r2SCAN gives ordered Ba0.25Sr0.5Ca0.25Zr0.5Ti0.5O3 [R3m] a directionally averaged hole effective mass (harmonic mean) of 1.396 m0.
optPBE-vdW predicts that InSb4S7 [P-3m1] has a formation energy of -0.37 eV/atom.
MACE-MPA-0 (machine-learned potential) predicts that CaB2GeO6 [R-3] has a K_0 of 124 GPa.
r2SCAN gives La3SeO3 [R-3] (on the lattice of La3SO3) a mean nearest-neighbour (NN) spacing of 2.481 angstrom and an average distance from the Se site to its 6 nearest neighbors of 3.063 angstrom.
evGW0@r2SCAN gives TlAlPAs [Cm] (on the lattice of InAlPAs) a computed energy band gap of 1.10 eV.
PET-MAD-S 1.6 (machine-learned potential) predicts that B2 ZnY [Pm-3m] has a v_L (polycrystal) of 4.385 km/s, a speed of sound (shear waves, polycrystal) of 2.439 km/s and a θ_D^el of 285.5 K. In experiments on it, the Debye temperature is 306.8 K (single crystal, from elastic constants, single-crystal elastic constants).
GW (G₀W₀@r2SCAN) predicts that SnGeSSe [Pm] (+0.75% shear strain between [100] and [001]) has a computed energy band gap of 0.70 eV.
RPA@r2SCAN gives Mg3BeN2O [P4/mmm] a formation energy of -1.51 eV/atom.
r2SCAN gives Pb4Sn3S7 [R3m] a formation energy of -0.55 eV/atom.
r2SCAN predicts that SrTa4O11 [P6_322] (at 12 GPa) has a cell volume per atom of 12.4 Å³ per atom. Experimentally, SrTa4O11 (P6322) at ambient pressure has a volume of 13.05 Å³/atom (295 K, diffraction).
PBEsol predicts that Ca3Ga3Si2SbO14 [P321] (+1.5% biaxial strain in the (0001) plane) (remark: doubtful) has a directionally averaged hole effective mass (harmonic mean) of 4.253 m0.
HSE06 gives Zr4Ta2SiC4 [C2/m] a computed energy band gap of 0.00 eV.